First-principles data

1. trigonal Ga$_2$YN$_3$ (P$\bar{3}$m1), keeping the YSc$_2$N$_3$ lattice: DFT (PBE) hole effective mass m$_h$* harmonically averaged over directions 0.657 m_e
2. monoclinic CrMnP$_8$ (C2): TPSS density of states within about 0.2 eV of the Fermi energy 0.251 states/eV per atom, spin polarization near E$_F$ 55.65 %, largest on-site spin moment 1.072 Bohr magnetons
3. Al2Mo (P-3m1): DFT (PBEsol) (remark: without LO-TO splitting) highest-frequency Γ mode without LO–TO splitting 407 cm⁻¹
4. Al$_2$MnO$_4$ spinel (Fd$\bar{3}$m), -1.6% biaxial strain parallel to (001): SevenNet-0 (machine-learned potential) volume per atom 10 Å³ per atom
5. Rh3Se8 (R-3): DFT (PBE) volume per atom 20 Å³ per atom; vs experiment: volume = 19.29 Å³/atom (diffraction)
6. orthorhombic Ti$_2$SiGe (Pmma): PET-MAD-S 1.6 (machine-learned potential) (remark: doubtful: it relaxed to a cell whose proportions differ from the given one's by over 8%) enthalpy of formation -0.4 eV/atom
7. BiNbTe4 (bismuth niobium telluride) (P2_1/m, No. 11): r²SCAN+D3(BJ) density of states within about 0.4 eV of the Fermi energy 0.627 states/eV per atom
8. trigonal BiAuTe$_2$ (P3m1): DFT (PBEsol) density of states within about 0.2 eV of the Fermi energy 0.292 states/eV per atom
9. tetragonal Zn$_5$S$_4$Se (I$\bar{4}$m2), +2.4% (001) biaxial strain, out-of-plane dimension fixed: DFT (PBEsol) CBM effective mass 0.14 m_e
10. monoclinic In$_2$ScYN$_4$ (C2/m): DFT (PBE) calculated bandgap 1.7 eV
11. orthorhombic Ti$_2$ZrPb$_3$O$_9$ (Pmm2): DFT (LDA) enthalpy of formation -2.7 eV/atom
12. orthorhombic CaCl2 (Pnnm), +2.4% biaxial strain in the (010) plane: DFT (PBE) lowest optical phonon frequency at Γ (imaginary shown as negative) 30.09 cm⁻¹, average electronic part of the relative permittivity 2.733, mean long-wavelength refractive index 1.653; vs experiment: unstrained CaCl2 (Pnnm): refractive index = 1.52 (at 589 nm, 298 K)
13. trigonal In$_4$N$_3$Sb (P3m1), under 2 GPa: LAK density of states within about 0.2 eV of the Fermi energy 0.197 states/eV per atom
14. AgCd2OH3 (P4/mmm, No. 123): MACE-MPA-0 (machine-learned potential) bulk modulus K 74 GPa
15. tetragonal Cd$_3$Mg$_2$O$_5$ (I$\bar{4}$m2), under 12 GPa: DFT (PBE) calculated bandgap 0.7 eV
16. ScZr2C3 (I4/mmm), +3% biaxial strain in the (110) plane: DFT (LDA) strain perpendicular to the (110) plane -1.295 %